PET-OMat-S (machine-learned potential) predicts that monoclinic In<sub>2</sub>BNSb<sub>2</sub> (No. 8) (remark: without LO-TO splitting) has an ω<sub>max</sub>(Γ) of 948 cm-1.

evGW@r²SCAN gives triclinic MgGaAlSeSTe<sub>2</sub> (No. 1) ((010) in-plane biaxial strain of +0.5%) a calculated electronic band gap of 3.45 eV.

PET-MAD-S 1.6 (machine-learned potential) predicts that Sr2AuP (Fm-3m) has a cell volume per atom of 26.4 Å³ per atom.

DFT-HSE06 gives InAl5As3Sb3 (P3m1) (-0.5% biaxial strain in the (11-20) plane) a calculated direct gap E<sub>g</sub>,dir of 1.060 eV, a strain energy per atom of 0.547 meV per atom and an average of the two in-plane principal stresses (tension taken as positive) of -0.651 GPa.

DFT-r2SCAN predicts that rhombohedral CaSb<sub>2</sub>ZrO<sub>6</sub> (No. 146) (remark: doubtful; without LO-TO splitting) has an ω<sub>max</sub>(Γ) of 728 cm-1.

WC gives rhombohedral SrNiZnGa (No. 160) a mean density of states in a window of roughly ±0.2 eV centred on E<sub>F</sub> of 0.564 states/eV per atom and an average v<sub>F</sub> of 4.436 10⁵ m/s.

MACE-MPA-0 (machine-learned potential) predicts that tetragonal Ru<sub>3</sub>Pt<sub>2</sub>Ni (No. 123) ((100) in-plane biaxial strain of +0.75%) has a strain energy per atom of 2.348 meV per atom and an average of the two in-plane principal stresses (tension taken as positive) of 3.547 GPa.

HSE12s predicts that orthorhombic Zr<sub>2</sub>Zn<sub>3</sub>Si (No. 25) (using the Zr<sub>2</sub>Zn<sub>3</sub>Ga cell parameters) has a calculated electronic band gap of 0.00 eV.

MACE-MPA-0 (machine-learned potential) gives HgCuSTe (R3m) (remark: without LO-TO splitting) an ω<sub>max</sub>(Γ) of 265 cm-1.

DFT-HSE06 predicts that HfCoGe2 (P4/nmm) has a G<sub>VRH</sub> of 93.22 GPa, a Young's modulus (Voigt–Reuss–Hill average) of 230.4 GPa, a stiffness matrix element C11 of 251.2 GPa, a stiffness matrix element C12 of 95.61 GPa, a stiffness matrix element C13 of 101.1 GPa and a stiffness matrix element C33 of 212.9 GPa.

DFT-r2SCAN predicts that L12 Ni<sub>3</sub>Mn (No. 221) (using the Ni<sub>3</sub>Pd cell parameters) (remark: doubtful) has an average v<sub>F</sub> of 4.095 10⁵ m/s.

DFT-r2SCAN gives tetragonal ReAlPb (No. 107) (remark: without LO-TO splitting) an ω<sub>max</sub>(Γ) of 323 cm-1.

DFT-PBEsol predicts that monoclinic Rb<sub>2</sub>H<sub>2</sub>S (No. 15) (remark: without LO-TO splitting) has an ω<sub>max</sub>(Γ) of 4005 cm-1.

DFT-PBEsol predicts that PbHfO3 (R-3) has a lowest Γ-point phonon frequency excluding acoustic modes (imaginary reported as negative) of 84.86 cm-1.

DFT-r2SCAN gives TiNH (F-43m) (on the lattice of ZrNH) a lowest Γ-point phonon frequency excluding acoustic modes (imaginary reported as negative) of -306.5 cm-1.

SevenNet-l3i5 (machine-learned potential) gives cubic NiAg<sub>7</sub> (No. 225) (remark: without LO-TO splitting) an ω<sub>max</sub>(Γ) of 186 cm-1.

DFT-HSE06 predicts that anatase titanium dioxide (No. 141) (+3% shear, axes [100] and [001]) has a calculated electronic band gap of 3.64 eV. In experiments on unstrained TiO2 (anatase, I41/amd), the band gap is 3.28 eV (commercial powder, 9 m2/g).

rev-vdW-DF2 gives monoclinic InGaBAlAs<sub>4</sub> (No. 6) a calculated electronic band gap of 0.00 eV.

PET-OMat-S (machine-learned potential) gives Hf2MnFeRu4 (I4/mmm) (remark: without LO-TO splitting) an ω<sub>max</sub>(Γ) of 233 cm-1.

HSE03 predicts that TiRu2Ni (P4/mmm) has a cell volume per atom of 13.0 Å³ per atom.

rVV10 gives alpha-germanium selenide ((001) in-plane biaxial strain of -0.5%) (remark: without LO-TO splitting) an ω<sub>max</sub>(Γ) of 211 cm-1. When unstrained GeSe (gamma, hexagonal layered, P63mc) is measured, the highest zone-centre phonon is 269 cm⁻¹ (Raman spectroscopy).

PET-OMAD-S (machine-learned potential) predicts that hexagonal YPt<sub>2</sub>Al<sub>3</sub> (No. 191) (remark: without LO-TO splitting) has an ω<sub>max</sub>(Γ) of 463 cm-1.

DFT-PBEsol gives trigonal Sn<sub>2</sub>SiGe<sub>3</sub> (No. 156) a lowest Γ-point phonon frequency excluding acoustic modes (imaginary reported as negative) of 40.24 cm-1.

DFT-HSE06 predicts that rhombohedral In<sub>5</sub>Ga<sub>2</sub>P<sub>5</sub>As<sub>2</sub> (No. 160) has a calculated electronic band gap of 0.91 eV.